Computed values

orthorhombic ordered ZnS0.5Se0.5 (Pmc21, orthorhombic), neutral selenium vacancy (site 1 of 2), 32-atom cell
functional: DFT (PBEsol)
calculated maximum gap around the Fermi energy: 1.565 eV
calculated gap between the highest occupied and lowest unoccupied levels: 1.565 eV

orthorhombic BaAl2O4 (Ama2, orthorhombic)
functional: mBEEF
calculated maximum gap around the Fermi energy: 4.902 eV
calculated gap between the highest occupied and lowest unoccupied levels: 4.902 eV
measured: BaAl2O4 (P63): optical gap = 6.5 eV (roughly, at 10 K, by ultraviolet excitation spectroscopy, on a powder)

tetragonal AgIn4AlTe8 (P-42m, tetragonal), substitutional iodine on the tellurium site (next to 1 Al and 2 In), 6.25% I
functional: DFT (PBEsol)
calculated maximum gap around the Fermi energy: 0.310 eV
calculated gap between the highest occupied and lowest unoccupied levels: 0.000 eV

InGa3AsSb3 (Pm), P substituting for Sb (site 2 of 3), 1 in 12
functional: LC-ωPBE
remark: doubtful
calculated maximum gap around the Fermi energy: 4.148 eV
calculated gap between the highest occupied and lowest unoccupied levels: 4.148 eV

BaSr3Zr4O12 (Pm)
functional: vdW-DF-C09
calculated maximum gap around the Fermi energy: 3.487 eV
calculated gap between the highest occupied and lowest unoccupied levels: 3.487 eV

rhombohedral ordered In0.375Al0.625P (R3m, rhombohedral)
functional: SOGGA11-X
calculated maximum gap around the Fermi energy: 3.752 eV
calculated gap between the highest occupied and lowest unoccupied levels: 3.752 eV

B5N4P (I-4), C substituting for N, 1 in 16
functional: r2SCAN+D3(BJ)-ATM
calculated maximum gap around the Fermi energy: 3.057 eV
calculated gap between the highest occupied and lowest unoccupied levels: 0.000 eV

trigonal La2H2Cl3I (P3m1, trigonal), neutral chlorine interstitial, 32-atom cell
functional: rVV10
calculated maximum gap around the Fermi energy: 2.802 eV
calculated gap between the highest occupied and lowest unoccupied levels: 0.000 eV

Ge2As2Te5 (P-3m1), Sb substituting for Ge, 12.5% Sb
functional: r2SCAN+rVV10
calculated maximum gap around the Fermi energy: 0.277 eV
calculated gap between the highest occupied and lowest unoccupied levels: 0.000 eV

triclinic Na2S2O7 (P-1, triclinic)
functional: DFT (PBEsol)
calculated maximum gap around the Fermi energy: 5.256 eV
calculated gap between the highest occupied and lowest unoccupied levels: 5.256 eV

rhombohedral ordered Sr2NBr0.5I0.5 (R-3m, rhombohedral), substitutional carbon on the nitrogen site, 1 in 8
functional: HSEsol
remark: doubtful
calculated maximum gap around the Fermi energy: 1.289 eV

tetragonal LaYCu2O2Te2 (P4mm, tetragonal)
functional: rMS-RPBEl
calculated maximum gap around the Fermi energy: 1.357 eV
calculated gap between the highest occupied and lowest unoccupied levels: 1.357 eV